Crystal; Space group; Case; experiment; Method; Remark; Result
Ta2PtPd4; C2/m; (100) surface, 8.9 Å film; -; TM; -; work function 4.54 eV
La2AgAl7; P4mm; neutral Ag vacancy defect, 40-atom cell; -; r²SCAN; -; "mean outward shift of the defect site's first shell of neighbours -0.188 Å; largest shift of a host atom 0.192 Å"
La3Ir7Rh2; R-3m; -; -; GGA-PBEsol; -; calculated band gap 0.00 eV
Sr2Ag3GaAl4; P-4m2; neutral Ar in an interstitial position, 30-atom cell; -; r²SCAN; -; density of states within about 0.4 eV of the Fermi level 0.387 states/eV per atom
YbNiAl; P-62m; -; -; r2SCAN+rVV10; -; density of states within about 0.2 eV of the Fermi level 1.450 states/eV per atom
Ca2IrPt3Al4; C222; Sn replacing Al (site 1 of 3), 1 in 12; -; r²SCAN; -; density of states within about 0.4 eV of the Fermi level 0.387 states/eV per atom
Cr; Im-3m; (311) surface, 3.8 Å film; Cr (Im-3m): work function = 4.5 eV; r²SCAN; doubtful; work function 3.76 eV
Mn6Co5Ga; Cmmm; -; -; HSE06; -; magnetic moment 2.37 μB per atom